r²SCAN+rVV10 run on SbNF₁₀ (P4/n, no. 85) finished: formation enthalpy = -1.57 eV per atom
DD-r²SCANH with spin-orbit coupling run on ordered Mg₀.₅Zn₀.₅Te₀.₅Se₀.₅ (R3m, no. 160) finished: theoretical band gap = 2.83 eV
r²SCAN with independent particles and G0W0's gap, at long wavelengths run on In3O3F2 (C2/m), gap: G0W0, wavelength: 589, thickness: 500 finished: independent-particle refractive index in the long-wavelength limit = 1.74, static birefringence Δn (IPA) = 0.034
HSE06 run on Ti₄GeN₃ (P6₃/mmc, no. 194) finished: theoretical band gap = 0.00 eV
r²SCAN run on CuAu3H (P4/nmm) finished: formation enthalpy = 0.09 eV per atom
r²SCAN+U, with HSE06's ε∞ run on La4Ni2HfTiO12 (P-1) finished: highest optical phonon frequency for q → 0 including the nonanalytic term = 784 1/cm
DD-r²SCANH run on MgAl₂SiN₄ (P2₁, no. 4) finished: lowest direct band-to-band transition energy minus band gap in DD-r2SCANH = 0.22 eV
HSE06 run on SiP (R3m, no. 160) finished: theoretical band gap = 0.88 eV; vs observed: SiP (Cmc21): band gap = 1.71 eV
HSE06 run on CPN₃ (I2₁2₁2₁, no. 24) finished: theoretical minimum vertical gap between the valence and conduction bands = 5.41 eV, density ρ = 1.56 g/cm^3, energy relative to competing phases = 212 meV/atom
Boltzmann equation in r²SCAN+rVV10 run on chalcopyrite BeGeP₂, temperature: 300, grain: 20 finished: directionally averaged lattice thermal conductivity κL at room temperature from the r2SCAN phonon BTE = 66.94 W/(m·K), smallest eigenvalue of the κL tensor at room temperature (r2SCAN-BTE) = 65.87 W/(m·K), highest-to-lowest directional ratio of lattice thermal conductivity κl at room temperature obtained by solving the BTE with r2SCAN force constants = 1.05, r2SCAN Boltzmann-equation mean phonon linewidth relative to frequency at room temperature = 0.21 %, Wigner coherence term as a fraction of the total lattice thermal conductivity at room temperature (r2SCAN, Boltzmann transport) = 0.36 %, average lattice thermal conductivity at room temperature for a grain size of 20 nm (r2SCAN+rVV10) = 6.83 W/(m·K)
DD-RSH-CAM with spin-orbit coupling run on HfSnO₄ (Cmmm, no. 65) finished: theoretical band gap = 5.41 eV
r²SCAN run on CaBe2Ge2 (P4/nmm), (100) surface finished: work function φ = 3.95 eV
r²SCAN, harmonic run on WO₂ (P2₁, no. 4) finished: lowest zone-center optical phonon frequency from r2SCAN (imaginary modes shown as negative) = 129 1/cm, max. phonon frequency at q = 0 (r2SCAN, without NAC) = 826 1/cm, lowest cell-doubling phonon frequency (r2SCAN, negative if imaginary) = 78 1/cm, phonon ω_min (r2SCAN, negative if imaginary, else 0) = 0 1/cm, highest r2SCAN phonon frequency = 849 1/cm, mean vibrational frequency from the r²SCAN functional = 408 1/cm
r²SCAN+rVV10 run on Pt₂SnS₆ (P3m1, no. 156) finished: formation enthalpy = -0.46 eV per atom
r²SCAN run on ThRu₂B₂ (Fddd, no. 70) finished: magnetic moment per atom = 0.00 Bohr magnetons per atom
linear response in r²SCAN run on Ta₂Nb₂In (I4/mmm, no. 139) finished: electron-phonon coupling constant λ = 0.57